First-principles data

## Al1 Hf1 N7 Nb5 in I4mm
DFT-PBEsol results
mean atomic volume: 10.4 A^3/atom

## copper(I) azide in I4_1/amd, at 4 gigapascals
r²SCAN+rVV10 results
mean atomic volume: 10.2 A^3/atom

## MnNi5Ga4 in P4/mmm, at 20 GPa
DFT-PBEsol results
mean atomic volume: 10.9 A^3/atom

## ordered Rb0.5Na2.5As in Immm, ε_biax = +1% in the (010) plane
DFT-PBEsol results
mean atomic volume: 31.8 A^3/atom

## KH in Fm-3m
PET-OMat-S (machine-learned potential) results
mean atomic volume: 23.2 A^3/atom
experiment: volume = 23.15 Å³/atom (diffraction)

## Co1 Pt1 in P-3m1
EAM (force field) results
mean atomic volume: 13.0 A^3/atom
experiment: Co1 Pt1 (P4/mmm): volume = 13.34 Å³/atom (diffraction)

## Se2 Sr2 Te1 in I4/mmm, at 3 gigapascals
DFT-r2SCAN results
mean atomic volume: 29.0 A^3/atom

## H1 I1 Mn1 O1 in Pmc2_1, ε_biax = -2% in the (010) plane
CHGNet 0.3.0 (machine-learned potential) results
mean atomic volume: 18.0 A^3/atom